DFT results

| Crystal | Symmetry | Case | Functional | Result | observed |
|---|---|---|---|---|---|
| rhombohedral SnAlAu4Cu2 | #166 | - | r²SCAN | states at Fermi level with spin-orbit coupling 0.26 per eV per atom | - |
| triclinic C12H13N3O2S | #2 | - | HSE | calculated band gap 3.76 eV | - |
| trigonal TiLaSbO6 | #149 | - | r²SCAN | elastic constant (C11) 266 GPa; elastic constant (C12) 132 GPa; elastic constant (C13) 95.7 GPa; elastic constant (C33) 172 GPa; elastic constant (C44) 56.5 GPa; elastic constant (C15) 25.3 GPa | - |
| trigonal In2Ag2MgBa | #164 | - | r²SCAN | absorption of a small sphere in water (400 to 700 nm) 18 μm²/μm³; absorption of a small sphere in water (700 to 1350 nm) 5.6 μm²/μm³ | - |
| Ru3Rh3Pt | P63/m | 99Ru Mössbauer spectrum | r²SCAN | isomer shift against Ru metal (Ru) -0.13 mm/s; quadrupole coupling (Ru) -0.07 mm/s; field gradient Vzz (Ru) -0.90 ×10²¹ V/m²; field gradient's asymmetry (Ru) 0.58 | - |
| monoclinic KRb3Cs2Cl6 | #12 | - | r2SCAN+rVV10 | field gradient Vzz (Cs) 1.79 ×10²¹ V/m²; field gradient's asymmetry (Cs) 0.82; quadrupole coupling size (Cs) 0.149 MHz; highest NQR line (Cs) 0.030 MHz; field gradient Vzz (K) 0.44 ×10²¹ V/m²; field gradient's asymmetry (K) 0.47 | - |
| tetragonal CuZrMg2 | #139 | - | r²SCAN | volume 19.1 Å³/atom | - |
| post-perovskite IrCaO3 | - | - | r²SCAN | log moment slope with log volume 0.55; hydrostatic bulk modulus 177 GPa | bulk modulus 180.2 GPa (powder, in situ x-ray diffraction under pressure) |
| RbCu2TaTe4 | Ama2 | - | r2SCAN+rVV10 | electron mass (along c) 1.3 m_e; electron mass (along a) 2.0 m_e; electron mass (along b) 4.6 m_e | - |
| monoclinic ZrSrGeO5 | #15 | - | r²SCAN | field gradient Vzz (Sr) 11.6 ×10²¹ V/m²; field gradient's asymmetry (Sr) 0.61; quadrupole coupling size (Sr) 85.5 MHz; highest NQR line (Sr) 13.8 MHz; field gradient Vzz (Zr) -16.4 ×10²¹ V/m²; field gradient's asymmetry (Zr) 0.26 | - |
| Sc6CO3N2 | C2/m | - | r²SCAN | plasma frequency 4.96 eV; rms Fermi velocity 7.08 ×10⁵ m/s; resistivity times mean free path 14.5 ×10⁻¹⁶ Ω m²; lowest plasma frequency 4.47 eV; highest plasma frequency 5.25 eV; resistivity times mean free path along best axis 13.5 ×10⁻¹⁶ Ω m² | - |
| AgPb2IBr4 | C2/m | - | r2SCAN+rVV10 | field gradient Vzz (Ag) 2.52 ×10²¹ V/m²; field gradient's asymmetry (Ag) 0.80; field gradient Vzz (Pb) 13.6 ×10²¹ V/m²; field gradient's asymmetry (Pb) 0.03; field gradient Vzz (I) -31.6 ×10²¹ V/m²; field gradient's asymmetry (I) 0.32 | - |
| rhombohedral K3Na3Nb8O35P5 | #155 | - | r²SCAN | energy above hull 0.0 meV/atom; cohesive energy 5.95 eV/atom; density 3.84 g/cm³ | - |
| rhombohedral Pb2RaP2 | #166 | - | r2SCAN+rVV10 | nearest neighbours (Pb–P) 2.82 Å; nearest neighbours (Ra–P) 3.28 Å | - |
| Y2AgSb4 | P-4m2 | - | r2SCAN+rVV10 | interband ε2 (0.5 eV) 33; interband ε2 (0.75 eV) 24; interband ε2 (1 eV) 26; interband ε2 (1.25 eV) 21; interband ε2 (1.5 eV) 12; interband ε2 (2 eV) 9.4 | - |
| orthorhombic GaZn2Y2 | #65 | - | r²SCAN | plasma frequency 4.47 eV; rms Fermi velocity 4.72 ×10⁵ m/s; resistivity times mean free path 12.4 ×10⁻¹⁶ Ω m²; lowest plasma frequency 3.46 eV; highest plasma frequency 4.99 eV; resistivity times mean free path along best axis 9.72 ×10⁻¹⁶ Ω m² | - |